Computed values

orthorhombic Li2MgGeS4 [Pmn2_1] was studied in r2SCAN meta-GGA, where its average volume per atom equals 21 Å³ per atom.

rhombohedral Li2Ni3RuO8 [R-3] was studied in r2SCAN meta-GGA, where its heat of formation equals -1.4 eV atom⁻¹.

tetragonal Ca3AsHCl2 [P4/mmm] was studied in r²SCAN+rVV10, where its magnetization M equals 0.0 μB/atom.

orthorhombic SrPtZn2 [Cmcm] was studied in r2SCAN meta-GGA, where its D_calc equals 7.95 g/cm³, its formation energy ΔE_cp relative to the most competing phases equals 7 meV per atom, its cohesive energy of the solid equals 3.23 eV atom⁻¹ and its DOS at E_F equals 0.47 per eV per atom.

orthorhombic Cu2BeSiS4 [Pmn2_1] was studied in GGA-PBE, where its magnetization M equals 0.0 μB/atom.

Within GGA-PBEsol, tetragonal SrMnN2 [I-42d] is found to have a magnetization M of 0.0 μB/atom.

Within r2SCAN meta-GGA, tetragonal NaPF6 [I4/m] is found to have an average volume per atom of 14 Å³ per atom. In the lab, NaPF6 (Fm-3m) shows a volume of 13.79 Å³/atom (diffraction).

Within GGA-PBE, tetragonal Re11Pd2Al7 [P4/mmm] is found to have a D_calc of 14.09 g/cm³, a cohesive energy of the solid of 6.21 eV atom⁻¹ and a DOS at E_F of 0.46 per eV per atom.

Within GGA-PBE, tetragonal K3CuGe4 [P-4m2] is found to have an average volume per atom of 31 Å³ per atom.

Within HSE06 hybrid DFT, hexagonal Cs3Ag3P2 [P6_3/mmc] is found to have a calculated E_g of 1.8 eV.

Within r²SCAN+rVV10, tetragonal CsBiTe4 [P4/nbm] is found to have an average volume per atom of 38 Å³ per atom.

orthorhombic BaZnOS [Cmcm] was studied in r²SCAN+rVV10, where its O p character of the valence band edge equals 26 %.